Computed values

Crystal & Space group & System & Method & Remark & V/N [Å³/atom] & observed \\
\hline
K1 La2 Nb1 O6 & R3, no. 146 & - & PBEsol & - & 15.9 & - \\
Mo1 Ni1 Ta6 W4 & Imm2, no. 44 & - & MACE-MPA-0 (machine-learned potential) & - & 16.7 & - \\
ScB12 & Fm-3m & at 4.5 GPa & MACE-MPA-0 (machine-learned potential) & - & 7.7 & ScB12 (Fm-3m) at ambient pressure: volume = 7.80 Å³/atom (diffraction) \\
Ag1 Ru1 & Pm-3m, no. 221 & - & PBEsol & - & 14.9 & - \\
wurtzite CdTe & P63mc, no. 186 & biaxial ε∥ = -0.8%, (10-10) plane & PBEsol & - & 33.6 & unstrained CdTe (F-43m): volume = 34.01 Å³/atom (diffraction) \\
Cl2 Sn1 & P63mc, no. 186 & - & rVV10 & - & 29.7 & Cl2 Sn1 (Pnma): volume = 26.49 Å³/atom (diffraction) \\
Br4 Na2 Zn1 & Cmmm, no. 65 & biaxial ε∥ = +2%, (001) plane & PET-MAD-S 1.6 (machine-learned potential) & - & 29.0 & unstrained Br4 Na2 Zn1 (Pnma): volume = 29.81 Å³/atom (diffraction) \\
O2 Pr2 S1 & P-3m1, no. 164 & - & PBEsol & - & 17.5 & - \\
ZnCdHg3S2Te3 & Pm & -1% biaxial strain in the (001) plane & SOGGA & - & 28.5 & - \\
Au1 Co1 Ni2 Se8 & C2/m, no. 12 & - & r2SCAN & - & 19.5 & - \\
Ir2 Nb5 Ti1 & P-4m2, no. 115 & - & r2SCAN & - & 16.8 & - \\
Mo1 N2 V1 & P-6m2, no. 187 & - & TM & - & 9.3 & - \\
C28H18N6 & P-1 & - & rVV10 & - & 9.6 & volume = 10.11 Å³/atom (273 K, diffraction) \\
Ce2Ru2Al2C & C2/m & - & PET-OMat-S (machine-learned potential) & - & 19.0 & - \\
Cl2 Ti1 & Fmm2, no. 42 & biaxial ε∥ = -0.5%, (010) plane & PET-OMat-S+D3(BJ) (machine-learned potential) & - & 18.9 & - \\
Cs2CaClI3 & Immm & - & r2SCAN & - & 46.7 & - \\
NiAs-type VS & P63/mmc & - & PBEsol & - & 12.9 & volume = 14.21 Å³/atom (diffraction) \\
Cd1 Mg1 Se1 Te1 & R3m, no. 160 & - & SG4 & - & 30.2 & - \\
Al1 C2 Ta2 Zr3 & P3m1, no. 156 & - & r2SCAN & - & 16.6 & - \\
Al1 Mo1 O2 & R-3m, no. 166 & - & r2SCAN & - & 11.0 & - \\
Fe1 S4 Ti2 & Fd-3m, no. 227 & - & optB86b-vdW & not the ground state & 17.7 & - \\
Mg3PbSe2Te2 & Fmm2 & - & HISS & - & 32.2 & - \\
Ni1 Os1 Sc2 & P4/mmm, no. 123 & - & PET-OMat-S (machine-learned potential) & - & 16.4 & - \\
Se1 Zn1 & P63/mmc, no. 194 & - & LDA & - & 18.4 & Se1 Zn1 (F-43m): volume = 22.55 Å³/atom (diffraction) \\
SnHgZn2S4 & I-42m & - & r2SCAN & - & 24.1 & - \\
B2 Ti1 V1 & Pmc21, no. 26 & P = 5 GPa & PBEsol & - & 9.4 & - \\
La4 Se3 Sn1 & I4/mmm, no. 139 & - & r2SCAN & - & 30.4 & - \\
CmO2 & Fm-3m & -1% biaxial strain in the (111) plane & r2SCAN & - & 13.1 & - \\
ordered Hf0.25Ti0.75Si & Pmmm, no. 47 & - & PBEsol & - & 14.9 & - \\
B1 Ru4 U1 & P6/mmm, no. 191 & - & MACE-MPA-0 (machine-learned potential) & - & 15.1 & - \\
C1 Sr3 & Cmme, no. 67 & P = 0.5 GPa & CHGNet 0.3.0 (machine-learned potential) & - & 34.6 & - \\
Co3 Nb1 Si4 & R3, no. 146 & - & MS-PBEl & - & 12.2 & - \\